compound, symmetry, system, functional, remark, result, experiment
Lu2NS, "R3m, no. 160", -, AM05, -, density of states within about 0.2 eV of the Fermi level 0.381 states/eV per atom; mean Fermi velocity 4.324 10⁵ m/s, -
LaNi2As2, "P-3m1, no. 164", in the unit cell of SrNi2As2, GGA-PBEsol, -, "resistivity times mean free path, ρλ (along c) 15.32 10⁻¹⁶ Ω m²", -
NaBe4Sb3, "R-3m, no. 166", -, r2SCAN+rVV10, doubtful: it includes the strain energy of another functional's geometry, energy of formation 0.1 eV/atom, -
MgPtIn, "F-43m, no. 216", -, DFT-LDA, -, density of states within about 0.4 eV of the Fermi level 0.432 states/eV per atom, -
L12 Ni3Fe, Pm-3m, +1.2% biaxial strain in the (001) plane, MACE-MPA-0 (machine-learned potential), -, volume 11 Å³/atom, unstrained Ni3Fe (Pm-3m): volume = 11.14 Å³/atom (diffraction)
cubic trisilicon tetranitride, -, biaxially strained by +2% in the (111) plane, sX-LDA, -, computed band gap 4.0 eV, "unstrained Si3N4 (γ, spinel, Fd-3m): band gap = 5.05 eV"
uzonite (tetraarsenic pentasulfide), -, under an applied pressure of 4 GPa, rVV10, -, volume 22 Å³/atom, As4S5 (P21/m) at ambient pressure: volume = 25.16 Å³/atom (diffraction)
silver aluminum disulfide, "R-3m, no. 166", -, GGA-PBEsol, -, computed band gap 1.6 eV, "AgAlS2 (chalcopyrite, I-42d): band gap = 3.13 eV"